Calculated properties

AK13 run on orthorhombic BaGa2O4 (#40) finished: average ε_∞ = 3.008, zero-frequency electronic refractive index (directional average) = 1.734
GGA-PBEsol run on tetragonal ordered Mg0.25Cd0.25Zn0.5O (#111) (remark: doubtful: two programs disagree under PBEsol) finished: average ε_∞ = 5.044, zero-frequency electronic refractive index (directional average) = 2.246
GGA-PBEsol run on rhombohedral CdSe (#160), constrained to the CdS lattice (remark: doubtful) finished: average ε_∞ = 7.569, zero-frequency electronic refractive index (directional average) = 2.751; vs lab value: unstrained CdSe (P63mc): refractive index 2.4 (at 4300 nm); unstrained CdSe (wurtzite, P63mc): electronic permittivity 6.35
r2SCAN+D3(BJ) run on rhombohedral Na7TaO6 (#146) finished: average ε_∞ = 3.040, zero-frequency electronic refractive index (directional average) = 1.744, n_e − n_o = -0.023
r2SCAN+D3(BJ) run on β-Si3N4, -2.25% uniaxial deformation along [11-20], cell otherwise fixed finished: average ε_∞ = 3.984, zero-frequency electronic refractive index (directional average) = 1.996; vs lab value: Si3N4 (β, P63/m): refractive index 2.05 (at 589 nm, least principal value, depends strongly on additives or impurities); unstrained Si3N4 (P63/m): electronic permittivity 4
LDA run on trigonal CaH2CdO2Cl2 (#156) finished: average ε_∞ = 3.373, zero-frequency electronic refractive index (directional average) = 1.837, n_e − n_o = -0.058, minimum optical phonon frequency ω_min at the Γ point (imaginary modes negative) = 55.91 1/cm
r2SCAN+D3(BJ)-ATM run on tetragonal ordered Cs0.5Rb0.5K2TeH (#139) finished: average ε_∞ = 3.647, zero-frequency electronic refractive index (directional average) = 1.910, n_e − n_o = 0.002
HLE16 run on Pb3MgSeTe3 (Amm2) finished: average ε_∞ = 11.86, zero-frequency electronic refractive index (directional average) = 3.444